Computed values

GW (G0W0 from PBEsol) run on C1 Si1 (P6̄m2), -1% uniaxial strain parallel to [11̄00] finished: computed smallest direct gap = 2.718 eV; vs expt.: unstrained C1 Si1 (3C, F-43m): smallest direct gap 6.0 eV (298 K)
PBE0 run on Cu3PS4 (Pmn21) finished: computed smallest direct gap = 3.060 eV
PBE0@PBE run on strontium aluminum zirconium oxide (SrAl₂ZrO₆) (P4/mmm) finished: computed smallest direct gap = 5.036 eV
vdW-DF-cx run on YInO3 (R32), on the lattice of YScO3 finished: computed smallest direct gap = 2.828 eV
HSE run on Cd2 Se1 Te1 (P3m1), -1.5% (0001) biaxial strain finished: computed smallest direct gap = 0.815 eV
LDA run on cassiterite (SnO₂) finished: computed smallest direct gap = 0.733 eV; vs expt.: band gap 3.5 eV (rutile)
mBJ run on Cu3 P1 Se4 (Pmn2₁), (100) in-plane biaxial strain of +1%, no out-of-plane cell relaxation finished: computed smallest direct gap = 0.554 eV; vs expt.: Cu3 P1 Se4 (Pmn21): optical gap 1.4 eV (at room temperature, by diffuse reflectance, on a powder)
r²SCANh run on Ge1 Si2 (Imm2), pressure: 0.5 GPa finished: computed smallest direct gap = 1.746 eV
PBE0@PBE run on hexagonal BaCl₂, -2% uniaxial strain parallel to [0001] finished: computed smallest direct gap = 6.500 eV
HSE06@PBE run on sodium niobium oxide (NaNbO₃) (R3m) finished: computed smallest direct gap = 5.081 eV; vs expt.: NaNbO3 (Pbcm): smallest direct gap 4.45 eV (295 K, spectroscopic ellipsometry)
HSE06@PBE run on GeSi3 (P2/m), +1.6% biaxial strain in the (001) plane (remark: doubtful: a single step from semilocal orbitals may not be sound here) finished: computed smallest direct gap = 0.647 eV
HSE06@PBE run on sodium lanthanum oxide (NaLaO₂) (R3̄m) finished: computed smallest direct gap = 6.224 eV
HSE06@PBE run on monoclinic InGaO₃ (C2/m) finished: computed smallest direct gap = 2.738 eV; vs expt.: band gap 3.3 eV (β-Ga2O3 type, approximate)
HSE06@PBE run on cubic Ba₂BiTaO₆ (Fm3̄m), +1% uniaxial strain parallel to [001] finished: computed smallest direct gap = 3.856 eV; vs expt.: Ba2BiTaO6 (R-3): band gap 3.2 eV (film, 40 nm, optical absorption)
GLLB-SC run on cesium oxide (CsO) (Immm), (100) in-plane biaxial strain of +2%, no out-of-plane cell relaxation finished: computed smallest direct gap = 4.809 eV
GGA-PBEsol run on Al1 B2 Ga1 N4 (Cm) finished: computed smallest direct gap = 3.905 eV
HSE06@PBE run on aluminum gallium antimonide (AlGaSb₂) (P4̄m2) finished: computed smallest direct gap = 0.929 eV
HSE run on Ge3 N8 Si2 Sn1 (Pm) finished: computed smallest direct gap = 3.719 eV
HSE run on Ga4 S1 Se2 Te1 (P3m1), -1.5% (0001) biaxial strain finished: computed smallest direct gap = 1.351 eV
B3LYP run on NbFeSb (F-43m) finished: computed smallest direct gap = 2.472 eV
LDA run on indium tantalum chloride (InTaCl₈) (P2), (010) in-plane biaxial strain of +1.5%, no out-of-plane cell relaxation finished: computed smallest direct gap = 2.474 eV
HSEsol run on Al1 As1 B2 Sb2 (P3m1) finished: computed smallest direct gap = 1.944 eV
mBJ run on O6 Si2 Sn1 (C2), cell parameters taken from Si₂GeO₆ finished: computed smallest direct gap = 5.604 eV
GW (G0W0 from PBE) run on Na4 S1 Se1 (P4/mmm), (001) in-plane biaxial strain of +2%, no out-of-plane cell relaxation finished: computed smallest direct gap = 3.757 eV